Computed values

According to PBE, Mg2Ni2B3C2 (I4/mmm) has a volume of 11 Å³ per atom.
According to r²SCAN, LuTe3 (Cmcm) (wavelength: 633, thickness: 10) has a least plasma energy over polarisations of 0.72 eV, a reflectance at 633 nm of 65 %, a plasmonic quality −ε1/ε2 at 633 nm of 1.36, a lightness L* of 77, a redness a* of 6 and a yellowness b* of 29.
At the r²SCAN+rVV10 level, hexagonal TlPt2S3 (P63mc) shows a static permittivity of 16.
According to r²SCAN, tetragonal MgRu2P2 (I4/mmm) has a volume of 15 Å³ per atom.
At the r²SCAN level, orthorhombic HfTiMo (Cmcm) shows an energy of formation of 0.0 eV per atom.
At the r²SCAN level, hexagonal TaW3C4 (P-6m2) shows a net moment of 0.0 μB per atom.
At the r²SCAN+rVV10, harmonic level, clathrate-I Ge19Sb4I4 (element: Sb) shows a lowest optical phonon at Γ (negative if imaginary) by r2SCAN of 56 cm⁻¹, a highest phonon at Γ without the LO shift by r2SCAN of 278 cm⁻¹, a lowest phonon among the waves that double the cell (negative if imaginary) by r2SCAN of 41 cm⁻¹, a most imaginary phonon (negative, or 0 if there is none) by r2SCAN of 0 cm⁻¹, a top of the phonon spectrum by r2SCAN of 280 cm⁻¹ and a mean phonon frequency by r2SCAN of 158 cm⁻¹.
At the r²SCAN level, Zr3NiO (Cmcm) shows an energy of formation of -1.4 eV per atom.
According to a calculation of effective masses (r²SCAN on HSE06's structure, without spin-orbit coupling), perovskite barium stannate has a hole mass in the lightest direction of 1.93 mₑ, a hole mass in the heaviest direction of 1.93 mₑ, a holes' distance to the next band at their edge of 0.00 eV, a least vertical distance from the electrons' band to the next, near its edge, in r2SCAN of 3.84 eV and a holes' least distance to the next band, among the states near their edge of 0.00 eV.
At the r²SCAN level, cubic RhSb3 (rhodium triantimonide) (Im-3) shows a volume of 25 Å³ per atom. Experiment gives it a volume of 24.59 Å³/atom (diffraction).
At the r²SCAN level, tetragonal Tl2BaSnSe4 (I-42m) shows an energy of formation of -1.0 eV per atom.
According to crystal optics for second-harmonic generation (r²SCAN's bands, shifted to HSE06's gap), LiNbO3-type zinc metastannate (wavelength: 800) has a birefringence at 800 nm of 0.035 and a shortest phase-matched harmonic of 600 nm.
According to r²SCAN, rhombohedral CdZnTi2O6 (R3) has a highest vibration at Γ, without the longitudinal shift of 789 cm⁻¹, a strongest Raman line between 120 and 400 cm⁻¹ of 281 cm⁻¹, a scattering efficiency of the strongest Raman line between 120 and 400 cm⁻¹ of 1165.0 10⁻⁹ per cm and steradian, a scattering efficiency of all the Raman lines between 120 and 400 cm⁻¹, longitudinal ones aside of 3102.8 10⁻⁹ per cm and steradian and a share of the strongest Raman line between 120 and 400 cm⁻¹ in the spectrum's area of 24 %.
At the r²SCAN level, tetragonal HfTaH4 (P4/mmm) shows a calculated band gap of 0.0 eV.
According to LDA, cubic PdSiSe (P213) has a volume of 17 Å³ per atom.
According to r²SCAN, ScAlCO (P-3m1) has an energy of formation of -1.9 eV per atom.
At the r²SCAN+rVV10 level, orthorhombic TaNI (Pmmn) shows a density of 8.18 g/cm³, an energy above competing phases of 99 meV/atom, a cohesive energy of 5.80 eV/atom and a states at Fermi level of 0.23 per eV per atom.
According to r²SCAN, tetragonal TiGa2Ge (I4/mmm) has a density of 6.93 g/cm³, an energy above competing phases of 95 meV/atom, a cohesive energy of 3.84 eV/atom and a states at Fermi level of 0.54 per eV per atom.
According to r²SCAN, Ba2CuInH4 (Amm2) has a volume of 19 Å³ per atom.
At the r²SCAN level, SrGe2S2 (P-3m1) shows an energy of formation of -1.1 eV per atom.
At the r²SCAN level, tetragonal ordered K0.2Na0.8Cl (I4/m) shows a net moment of 0.0 μB per atom.
According to r²SCAN, RbLiHfSe3 (Cmcm) has a static permittivity of 36.
At the r²SCAN level, orthorhombic Bi2TaO5F (Pca21) shows a net moment of 0.0 μB per atom.
At the HSE06 level, trigonal Ca4AsCl5 (P-3m1) shows a calculated least direct gap of 3.10 eV.
At the HSE06 level, PaO2(IO3) (Pmn21) shows a calculated band gap of 4.3 eV.
According to r²SCAN+rVV10, monoclinic Be2SnF6 (C2) (remark: without LO-TO splitting) has a top optical phonon of 877 cm⁻¹.
According to r²SCAN, Ti9In3H2 (R-3m) has a volume of 15 Å³ per atom.
At the r²SCAN level, Be(N3)Cl (P2/c) shows a density of 1.88 g/cm³, an energy above competing phases of 310 meV/atom and a cohesive energy of 4.29 eV/atom.
According to HSE06, monoclinic Na2TiO3 (C2/m) has a calculated least direct gap of 4.89 eV and a density of 3.51 g/cm³. When Na2TiO3 (phase not stated) is measured, the density is 3.19 g/cm³.
At the r²SCAN+rVV10 level, cubic Cs2NiH6 (Fm-3m) shows a density of 3.36 g/cm³, an energy above competing phases of -77 meV/atom and a cohesive energy of 2.55 eV/atom.
According to r²SCAN, tetragonal LiBi2 (P4/mmm) has an energy of formation of -0.2 eV per atom.
According to r²SCAN+rVV10, CsAgTe (P4/nmm) has a static permittivity of 10.